Computed values

PET-OMat-S (machine-learned potential) predicts that AlBN2 [R3m] (uniaxial strain ε = -1.5% along [0001]) has a cell volume per atom of 8.2 Å³ per atom. r2SCAN predicts that silicon carbide [I212121] (remark: without LO-TO splitting) has a highest Γ-point phonon frequency of 839 1/cm. In the lab, SiC (3-layer polytype, F-43m) shows a highest zone-centre phonon of 795 cm⁻¹ (Raman). PBEsol gives B2AsP [P-4m2] (remark: without LO-TO splitting) a highest Γ-point phonon frequency of 756 1/cm. r2SCAN predicts that BiSbV2O8 [P2] has a min. V–1NN distance of 1.672 Å and a longest V–neighbour distance in the first coordination sphere of 1.756 Å. r²SCAN-L gives MgYSn2 [P4/mmm] an E_f of -0.46 eV per atom. r2SCAN gives Fe2CoGe [F-43m] a cell volume per atom of 11.5 Å³ per atom. r²SCAN+D3(BJ)-ATM predicts that MgSc2SiN4 [I-42m] (remark: without LO-TO splitting) has a highest Γ-point phonon frequency of 779 1/cm. PBEsol gives In2Ga3AlSb6 [Pmm2] a K0 of 48 GPa. r2SCAN predicts that ordered InPSTe2.5Se0.5 [P1] (+1% strain along [010], no Poisson relaxation) (remark: doubtful) has a mean clamped-ion dielectric constant of 8.039 and an orientationally averaged refractive index in the long-wavelength limit of 2.835. HSE06+D3 gives O [Cmcm] a theoretical VBM–CBM gap of 2.27 eV. rVV10 predicts that rhombohedral Ba2BiTaO6 (pressurized to 20 GPa) has a theoretical VBM–CBM gap of 2.22 eV. Experiment gives Ba2BiTaO6 (R-3) a band gap of 3.2 eV (film, 40 nm, optical absorption). r2SCAN gives Sr2AgCu [R3m] an E_f of -0.14 eV per atom. LDA gives La2Ge2Te [R-3m] a lowest zone-center optical phonon frequency (negative if imaginary) of 92.44 1/cm. r²SCAN+rVV10 gives CaNi3ZnAl [P2/m] (-1% uniaxial strain along [100]) a cell volume per atom of 14.5 Å³ per atom. r2SCAN gives HfThF8 [I-4m2] an E_f of -4.19 eV per atom. r2SCAN gives MgLa2GeO6 [C2/m] a static εr of 24.3. HSE06 gives Mo4ZnAlC2 [P-6m2] a cell volume per atom of 13.1 Å³ per atom. PBEsol predicts that Sr2ZnO2ClBr [I4mm] has an E_f of -2.29 eV per atom. r2SCAN gives Mg2CdZn2Se5 [R3m] (+1.5% biaxial strain in the (0001) plane) (remark: without LO-TO splitting) a highest Γ-point phonon frequency of 317 1/cm. MACE-MPA-0 (machine-learned potential) predicts that Cd4HgZnS6 [P3m1] has an isotropic shear modulus μ (Hill approximation) of 16.04 GPa, a VRH Young's modulus of 43.62 GPa, an elastic stiffness coefficient c11 of 72.01 GPa, an elastic stiffness coefficient c12 of 43.54 GPa, an elastic stiffness coefficient c13 of 35.75 GPa and an elastic stiffness coefficient c33 of 94.76 GPa. SevenNet-l3i5 (machine-learned potential) predicts that ordered K0.5Li0.5TaO3 [Fm-3m] has a ΘD (elastic) of 572.5 K. HSE06 gives tungsten carbide [Cmcm] (remark: without LO-TO splitting) a highest Γ-point phonon frequency of 601 1/cm. PET-OMat-S (machine-learned potential) predicts that Cs2Mg2SbBi [P4mm] (remark: without LO-TO splitting) has a highest Γ-point phonon frequency of 234 1/cm. HSEsol+SOC gives Zn2Ga2Sn2Sb5P [C2] (remark: doubtful) a theoretical minimum direct energy gap of 0.240 eV.